Sr₂CaWO₆ (space group P2₁/c) by r2SCAN+D3 -> calculated lowest direct bandgap 3.65 eV; vs lab value: band gap 3.6 eV (powder, diffuse reflectance)
SbSeI (space group Pnma) by LDA (remark: without LO-TO splitting) -> maximum zone-center phonon frequency (no LO-TO splitting) 208 1/cm; vs lab value: SbSeI (Pnma): highest zone-centre phonon 207 cm⁻¹ (film, Raman)
AuI (space group P4₂/ncm) by HSE06 -> mean atomic volume 42 Å^3/atom; vs lab value: volume 32.48 Å³/atom (diffraction)
Ag₅IO₆ (space group R3̄c) by rVV10 -> lattice parameter a 5.992 angstrom, unit-cell edge length c 33.007 angstrom; vs lab value: a = 5.937, c = 32.147 Å (diffraction)